[B3LYP] Ba2InSbSe5 (Cmc2_1): calculated energy band gap = 1.86 eV [experiment: band gap = 1.92 eV (powder)]
[revPBE+D3] MoO7SeZn2 (P2_1) (remark: D3 may have made this false): calculated energy band gap = 3.69 eV
[r2SCAN+rVV10] Cs2Hg3S4 (Ibam): calculated energy band gap = 2.26 eV [experiment: optical gap = 2.8 eV (roughly, at an unstated temperature)]
[B3LYP] bromellite (beryllia): calculated energy band gap = 10.06 eV [experiment: band gap = 10.6 eV]
[DFT (r2SCAN)] Nd10OSe14 (I41/acd) (remark: 4f levels left out): calculated energy band gap = 1.76 eV
[G0W0@r2SCAN] B9BaLiO15 (R-3c), based on the r2SCAN crystal structure: calculated energy band gap = 8.99 eV
[PBE+D3] Cd2EuP2 (P-3m1): calculated energy band gap = 0.00 eV [experiment: band gap = 1.23 eV (4 K, infrared transmission edge)]
[mBJ] demicheleite-(Cl) (bismuth sulfide chloride), geometry from r2SCAN plus rVV10 nonlocal correlation: calculated energy band gap = 2.55 eV [experiment: band gap = 1.89 eV (experimental value quoted from Springer Materials)]
[RPBE] akimotoite (magnesium metasilicate) (R-3): calculated energy band gap = 5.63 eV [experiment: MgSiO3 (enstatite, Pbca): band gap = 8.8 eV (300 K, normal-incidence specular reflectance)]
[PBE0] alpha-tin(II) selenide: calculated energy band gap = 1.76 eV [experiment: band gap = 0.9 eV (approximate)]
[B3LYP] Ba3ClO10P3 (Pca2_1): calculated energy band gap = 7.17 eV
[G0W0@r2SCAN+U] MgFe2O4 (Imma), on the r2SCAN+U structure: calculated energy band gap = 3.08 eV
[HLE17] Bi3CsSe5 (Pnma), geometry from r2SCAN plus rVV10 nonlocal correlation: calculated energy band gap = 1.44 eV
[G0W0@HSE06] orthorhombic PdSe2 (Pbca), on the r2SCAN structure: calculated energy band gap = 1.18 eV [experiment: band gap = 0.5 eV (layered pentagonal, optical transmission and reflection)]
[mTASK] cotunnite-type barium dibromide, geometry from r2SCAN plus rVV10 nonlocal correlation: calculated energy band gap = 6.76 eV
[SCAN] Li2SO4·H2O (P2_1): calculated energy band gap = 6.45 eV
[HSE06 with spin-orbit coupling] Al4BaSe7 (Pc), geometry from r2SCAN plus rVV10 nonlocal correlation: calculated energy band gap = 3.32 eV
[mTASK] calcium metavanadate (C2/m), based on the r2SCAN crystal structure: calculated energy band gap = 3.80 eV
[DD-RSH-CAM with spin-orbit coupling] cubic spinel cadmium indium oxide, based on the r2SCAN crystal structure: calculated energy band gap = 3.61 eV
[G0W0@r2SCAN] zinc-blende CdTe (F-43m), on the r2SCAN+rVV10 structure: calculated energy band gap = 1.83 eV [experiment: band gap = 1.44 eV (cubic, direct)]
[LC-ωPBE] blue vitriol (CuSO4·5H2O), geometry from r2SCAN plus rVV10 nonlocal correlation: calculated energy band gap = 9.97 eV
[r2SCAN+D3] antifluorite dirubidium oxide (Fm-3m): calculated energy band gap = 1.90 eV
[optB86b-vdW] CuRbSe3Zr (Cmcm): calculated energy band gap = 0.25 eV [experiment: band gap = 0.95 eV (diffuse reflectance)]
[HSE06+D3] potassium hexafluoroyttrate (P2_1/c): calculated energy band gap = 8.84 eV
[DFT (r2SCAN)] Ba4Cl2Ge3S9 (P6_3): calculated energy band gap = 3.03 eV [experiment: band gap = 2.91 eV (hexagonal)]
[vdW-DF2] aluminium bromide (P2_1/c): calculated energy band gap = 3.46 eV
[B3LYP] BiCdO2Cl (P21/m), on the r2SCAN+rVV10 structure (remark: it relaxed far from the starting structure): calculated energy band gap = 4.56 eV
[CAM-B3LYP] elpasolite caesium sodium bismuth chloride, geometry from r2SCAN plus rVV10 nonlocal correlation: calculated energy band gap = 7.46 eV [experiment: optical gap = 3.1 eV (powder, diffuse reflectance)]
[HSEsol] BiP2S7Tl2 (C2/c): calculated energy band gap = 2.79 eV
[BLYP] layered perovskite SRO214: calculated energy band gap = 0.00 eV
[r2SCAN0] barium dihydride (Pnma): calculated energy band gap = 4.83 eV
[DD-r2SCANH] CdCsSe3Sm (Cmcm), geometry from r2SCAN plus rVV10 nonlocal correlation (remark: 4f levels left out): calculated energy band gap = 3.67 eV [experiment: band gap = 2.47 eV (single crystal, (010) face)]